{"compound": "As1 Cu1 In2 Se2", "space_group": "#119", "method": "MACE-MPA-0 (machine-learned potential)", "average volume per atom [Å3/atom]": 26.9}
{"compound": "C1 O2", "space_group": "#136", "system": "at a pressure of 2 GPa", "method": "HSE06+D3", "remark": "without LO-TO splitting", "maximum zone-center phonon frequency (no LO-TO splitting) [cm^-1]": 2436, "experiment": "C1 O2 (alpha-C1 O2 (cubic), Pa-3): highest zone-centre phonon 2344 cm⁻¹ (film, 65 K, infrared transmission spectroscopy)"}
{"compound": "Ba1 Ru1 Te1", "space_group": "#187", "method": "LDA (VWN)", "remark": "doubtful", "⟨v_F⟩ [10⁵ m/s]": 2.818}
{"compound": "As3 B3 Ga1 P1", "space_group": "#8", "method": "r²SCAN", "effective mass of electrons [m₀]": 0.30}
{"compound": "O8 Se1 Te3", "space_group": "#6", "method": "GGA-PBEsol", "hole effective mass (harmonic mean over directions) [m₀]": 1.510}
{"compound": "Ni1 Ru1 V1", "space_group": "#187", "method": "r²SCAN", "average volume per atom [Å3/atom]": 12.4}
{"compound": "NiAs-type MgSe", "system": "-1.5% biaxial strain parallel to (0001)", "method": "GGA-PBEsol", "average volume per atom [Å3/atom]": 19.8}
{"compound": "Ag3 Ni1", "space_group": "#123", "method": "r²SCAN", "computed energy band gap [eV]": 0.00}
{"compound": "IrPt2Al2", "space_group": "P-3m1", "method": "r²SCAN", "average volume per atom [Å3/atom]": 15.1}
{"compound": "Hg1 Mg2 Se5 Zn2", "space_group": "#160", "method": "r²SCAN", "remark": "without LO-TO splitting", "maximum zone-center phonon frequency (no LO-TO splitting) [cm^-1]": 325}
{"compound": "Mg1 Pb3 S1 Se1 Te2", "space_group": "#6", "method": "r²SCAN", "formation enthalpy [eV/atom]": -0.66}
{"compound": "Ca1 Te4 Zn3", "space_group": "#6", "method": "HSE06", "computed energy band gap [eV]": 1.92}
{"compound": "Ca2 Na1 O1 P1", "space_group": "#123", "method": "mBEEF", "effective mass of electrons [m₀]": 0.32}
{"compound": "Ge1 Mo1 Si1", "space_group": "#153", "method": "GGA-PBEsol", "average volume per atom [Å3/atom]": 14.0}
{"compound": "Cd1 Hg1 Te4 Zn2", "space_group": "#160", "method": "r²SCAN", "average volume per atom [Å3/atom]": 31.9}
{"compound": "Ag1 Hf1 Pd1 Pt1", "space_group": "#47", "method": "r²SCAN", "average volume per atom [Å3/atom]": 16.8}